DFT results

* dicesium trisulfide [Cmc21, No. 36]: GGA-PBEsol volume 32.9 Å³/atom; vs experiment: volume 34.21 Å³/atom (diffraction)
* Ga2NSb [P3m1, No. 156], in the Ga2NAs lattice: LDA calculated band-gap energy 0.00 eV
* rock-salt CsCl [Fm-3m]: LDA calculated minimum vertical band gap 4.621 eV; vs experiment: CsCl (Pm-3m): band gap 8.3 eV
* PdFe [Pm-3m, No. 221]: GGA-PBE (remark: not the ground state) direction-averaged Drude plasma frequency 5.910 eV
* RhPtO4 [Cmmm], +0.75% uniaxial strain along [010]: GGA-PBEsol volume 10.6 Å³/atom
* Sn8C5Ge3 [Pm], at 10 GPa: LDA density of states N(E) averaged over approximately E_F ± 0.4 eV 0.290 states/eV per atom
* Ba2TiSnO6 [P4/mmm, No. 123], +2% [001] uniaxial strain: rigid-ion Morse (force field) volume 13.5 Å³/atom
* WReO6 [P4/mmm, No. 123], pressure: 4 GPa: GGA-PBEsol density of states N(E) averaged over approximately E_F ± 0.2 eV 0.162 states/eV per atom
* LiPdGaCl6 [P-31c, No. 163]: LDA (remark: doubtful: a missing or small moment may come from starting with too little spin, or none) density of states N(E) averaged over approximately E_F ± 0.4 eV 0.497 states/eV per atom
* HfZr2TiSe8 [P-4m2, No. 115]: r²SCAN average electron effective mass 0.20 m_e
* hexagonal lithium peroxide, -0.8% [11-20] uniaxial strain: GGA-PBEsol energy relative to the unstrained structure 0.230 meV atom⁻¹, σ (uniaxial, tension positive) -1.173 GPa
* Sn3SiGe4 [P-43m, No. 215], biaxially strained by +1.6% in the (001) plane: GFN1-xTB (tight binding) energy relative to the unstrained structure 3.352 meV atom⁻¹, mean in-plane stress (negative in compression) 1.218 GPa
* KRbInAgCl6 [F-43m, No. 216]: PET-OMat-S (machine-learned potential) (remark: without LO-TO splitting) highest phonon wavenumber at q = 0 (without LO–TO splitting) 268 cm^-1
* tetragonal tungsten monoboride, -4.5% [001] uniaxial strain: r²SCAN lattice parameter along the a axis 3.175 Å, cell parameter along the c axis 16.14 Å, ρ 15.89 g cm⁻³, avg. NN distance r_NN 2.103 Å, distance from boron to the closest atom in its first coordination shell 1.894 Å, distance from B to its farthest first-shell neighbor 1.894 Å; vs experiment: unstrained WB (I41/amd): density 15.6 g/cm³ (ceramic, spark-plasma-sintered); unstrained WB (α, MoB type, I41/amd): a = 3.115, c = 16.93 Å
* PbZnS2 [P-6m2]: rVV10 hole effective mass (harmonic mean over directions) 1.168 m_e
* Sn2ZrNbO6 [R3m], on the lattice of Sn2ZrTiO6: GGA-PBE density of states N(E) averaged over approximately E_F ± 0.2 eV 0.458 states/eV per atom
* IrPdSi2 [Pmm2]: GGA-PBEsol calculated band-gap energy 0.00 eV
* cubic LaTiO3 [Pm-3m]: revPBE density of states N(E) averaged over approximately E_F ± 0.2 eV 0.442 states/eV per atom
* NiCu2 [Immm, No. 71]: rSCAN density of states N(E) averaged over approximately E_F ± 0.2 eV 0.532 states/eV per atom, mean Fermi speed 4.970 10⁵ m/s
* CuInHfTiO6 [R3]: GGA-PBE calculated minimum vertical band gap 1.091 eV
* tin [C2/m, No. 12], pressure: 0.5 GPa: GGA-PBE (remark: doubtful) avg. NN distance r_NN 3.195 Å, shortest interatomic distance involving Sn 3.195 Å
* Hf4S7Se [Pm, No. 6]: GGA-PBE (remark: doubtful) average electron effective mass 0.53 m_e
* scandium aluminate [R3c, No. 161]: GGA-PBEsol ΔH_f -3.32 eV/atom
* Y4CdAs4S [R3m, No. 160], -1% [0001] uniaxial strain: GGA-PBE calculated band-gap energy 1.07 eV